Formula & Space group & Case & Functional & Calculated band gap [eV] & observed \\
\hline
Li$_{2}$Ga & Cmcm & +0.5% biaxial strain parallel to (010) & SCAN & 0.00 & - \\
Ba$_{2}$BiTaO$_{6}$ & Amm2 & - & MS2 & 1.06 & Ba2BiTaO6 (R-3): band gap 3.2 eV (film, 40 nm, optical absorption) \\
ferroelectric LiNbO$_{3}$ & R3c & - & PBEsol & 3.47 & optical gap 3.81 eV (powder, direct allowed Tauc fit, UV-Visible Tauc plot) \\
ZrS$_{2}$ & P$\bar{3}$m1 & -1.5% biaxial strain parallel to (0001) & GW (G0W0@PBE) & 1.38 & ZrS2 (P-3m1): band gap 1.68 eV (n-type) \\